Computed values

Task: estimate the r2SCAN+SOC result for AgIn2Ni3Zr2 in P-4m2 (+3% uniaxial strain along [001], other dimensions held).
Answer: electronic density of states near the Fermi level (within about 0.2 eV) 0.650 states/eV per atom

Q: What does MACE-MPA-0 (machine-learned potential) give for α-tungsten monoboride?
A: The mean atomic volume is 10.5 Å^3/atom.
Measurements on WB (I41/amd) find a volume of 10.27 Å³/atom (diffraction).